Simulation summary

LiNiP2O7 (C2), -1.6% biaxial strain in the (100) plane by HSEsol -> maximum spin magnetic moment on a single atom 0.903 μ_B
Mg3ZnS4 (Cm, no. 8) by LDA -> E_f -1.30 eV atom⁻¹
beta-silicon nitride, started as P63/m by PBE (remark: without LO-TO splitting) -> ω_max(Γ) 1028 cm⁻¹ [expt.: highest zone-centre phonon 1045 cm⁻¹ (beta, ceramic, 300 K, micro-Raman)]
Tl4Ga4SSe7 (Pm, no. 6), +3% biaxial strain in the (001) plane by PET-OMat-S+D3(BJ) (machine-learned potential) -> strain energy 11.14 meV atom⁻¹, average in-plane normal stress (+ tensile, − compressive) 2.077 GPa
pyrite copper disulfide, started as Pbca by PET-OMat-S (machine-learned potential) (remark: doubtful: it includes the strain energy of another functional's geometry) -> energy relative to the Pa-3 phase 0.08 meV atom⁻¹
Co5Pd3 (P-6m2, no. 187), +1% uniaxial strain along [0001], other dimensions held by MACE-MPA-0 (machine-learned potential) -> strain energy 1.164 meV atom⁻¹, uniaxial tensile stress (negative in compression) 2.865 GPa
Ba2TaIrO6 (P4/mmm, no. 123), +4.5% biaxial strain in the (001) plane, other dimensions held by r2SCAN -> strain energy 65.34 meV atom⁻¹, average in-plane normal stress (+ tensile, − compressive) 15.56 GPa
Rb5Au3 (P3m1) by PBEsol -> N(E) within ~0.2 eV of E_F 0.552 states/eV per atom
WMo3SeTe7 (P3m1, no. 156) by rev-vdW-DF2 -> calculated lowest direct bandgap 0.640 eV
Au3Cu3Sn2 (R-3m, no. 166) by PW91 -> calculated energy band gap 0.00 eV
HgZnTe2 (P3m1) by PBEsol -> E_f -0.24 eV atom⁻¹
Nb3WO8 (C2/m), -0.75% uniaxial strain along [010] by SevenNet-0 (machine-learned potential) (remark: doubtful: it relaxed to a cell whose proportions differ from the given one's by over 8%) -> volume per atom 12.4 A^3/atom